Simulation summary

With PET-MAD-S 1.6 (machine-learned potential), we obtain for YTi2N3 (space group I4/mmm) a mean atomic volume of 11 Å³ per atom.
With DFT (r2SCAN), we obtain for orthorhombic magnesium silicon nitride (+1.6% isotropic strain within the (001) plane) (remark: without LO-TO splitting) a maximum zone-center phonon frequency (no LO-TO splitting) of 958 1/cm. As measured, unstrained MgSiN2 (wurtzite-derived orthorhombic, Pna21) has a highest zone-centre phonon of 1026 cm⁻¹ (powder, Raman).
With hybrid DFT (HSE06), we obtain for SrSbNO2 (space group Ima2) a calculated VBM–CBM gap of 1.0 eV.
With DFT-PBEsol, we obtain for D022 Mn3Ge (remark: not the ground state) a softest optical mode frequency at q = 0 (negative if unstable) of 216.4 1/cm.
With r2SCAN+D4, we obtain for Mg4ZnS5 (space group R3m) a mean atomic volume of 22 Å³ per atom.
With DFT-PBEsol, we obtain for BaTiO3 (space group P21/m) a softest optical mode frequency at q = 0 (negative if unstable) of 49.50 1/cm.
Calculations on Cd3HgS2Se2 (space group R3m) with DFT-PBEsol yield a C44 of 13.67 GPa, a Poisson's ratio (Hill) of 0.370, a v_L (polycrystal) of 3.602 km s⁻¹, a transverse acoustic velocity v_T in polycrystalline form of 1.635 km s⁻¹ and a Debye temperature derived from elastic moduli of 183.9 K.
Calculations on Rb3KPo2 (space group P-4m2) with r2SCAN+D3(BJ)-ATM yield a mean atomic volume of 53 Å³ per atom.
Calculations on WNi4 (space group I4/m) with r2SCAN+SOC yield a mean atomic volume of 11 Å³ per atom. When WNi4 (I4/m) is measured, the volume is 11.67 Å³/atom (diffraction).
Calculations on Au3Zn2Al (space group Cmmm) with RPA@r2SCAN yield a formation energy from the elements of -0.3 eV atom⁻¹.
Calculations on La2Ni3Ge (space group P-6m2) (-0.5% isotropic strain within the (0001) plane) with DFT (r2SCAN) yield a density of states within about 0.2 eV of the Fermi energy of 0.660 states/eV per atom, a strain energy E_s of 0.539 meV atom⁻¹ and a mean in-plane normal stress in the tension-positive convention of -0.909 GPa.
With HSE06+D3(BJ), we obtain for In3GaTe4 (space group R3m) a bulk modulus B of 30 GPa.
With hybrid DFT (HSE06), we obtain for InGa2AlAs4 (space group Pmm2) (+1.6% isotropic strain within the (001) plane) a calculated VBM–CBM gap of 1.2 eV.
Calculations on AgAl4Si (space group I4_1/amd) with SevenNet-0 (machine-learned potential) yield a Voigt–Reuss–Hill shear modulus of 7.41 GPa, an isotropic Young's modulus in the Voigt–Reuss–Hill (VRH) scheme of 21.59 GPa, a C11 of 85.96 GPa, a C12 of 81.79 GPa, a C13 of 78.89 GPa and a C33 of 98.86 GPa.
With DFT (r2SCAN), we obtain for YMgAl (space group Imma) a mean atomic volume of 23 Å³ per atom.
With PET-OMat-S (machine-learned potential), we obtain for SnSi2Ge3 (space group P3m1) a C44 of 35.01 GPa, a Poisson's ratio (Hill) of 0.233, a H_V (empirical estimate) of 5.793 GPa, a v_L (polycrystal) of 4.986 km s⁻¹, a transverse acoustic velocity v_T in polycrystalline form of 2.941 km s⁻¹ and a Debye temperature derived from elastic moduli of 334.0 K.
Calculations on Ca2AgCd (space group Fm-3m) with SevenNet-0 (machine-learned potential) yield a bulk modulus B of 34 GPa.
With DFT (LDA), we obtain for NbBSe (space group R-3m) a density of states within about 0.2 eV of the Fermi energy of 0.236 states/eV per atom.
With SevenNet-0 (machine-learned potential), we obtain for Ba2Rh2Ga (space group R-3m) (remark: without LO-TO splitting) a maximum zone-center phonon frequency (no LO-TO splitting) of 221 1/cm.
With DFT-PBEsol, we obtain for BaPtWO6 (space group P312) a softest optical mode frequency at q = 0 (negative if unstable) of 80.58 1/cm, a mean clamped-ion dielectric constant of 5.172, a directionally averaged long-wavelength refractive index of 2.274 and a birefringence (n_e − n_o) of -0.557.
With DFT (r2SCAN), we obtain for CaCu2Al3 (space group P6/mmm) a resistivity ρ at 300 K of 9 micro-ohm cm.
Calculations on Ni2PtPd (space group P4/mmm) with DFT (r2SCAN) yield a density of states within about 0.2 eV of the Fermi energy of 1.146 states/eV per atom, an average v_F of 3.231 10⁵ m/s, a spin polarization near the Fermi level of -70.01 % and a maximum spin magnetic moment on a single atom of 0.943 μ_B.
With DFT (LDA), we obtain for Rb4ZnAs2 (space group R-3m) a m_e* of 0.21 mₑ.
Calculations on CuCd2 (space group Fm-3m) with r2SCAN+SOC yield a density of states within about 0.4 eV of the Fermi energy of 0.377 states/eV per atom.